Calculated properties

| crystal | case | measured | method | remark | top zone-centre optical mode [cm-1] |
|---|---|---|---|---|---|
| rock-salt zinc selenide | +3% biaxial strain parallel to (001), zero out-of-plane strain | unstrained ZnSe (zinc blende, F-43m): highest zone-centre phonon 205 cm⁻¹ (powder, 300 K, Raman scattering) | HSE06 | without LO-TO splitting | 47 |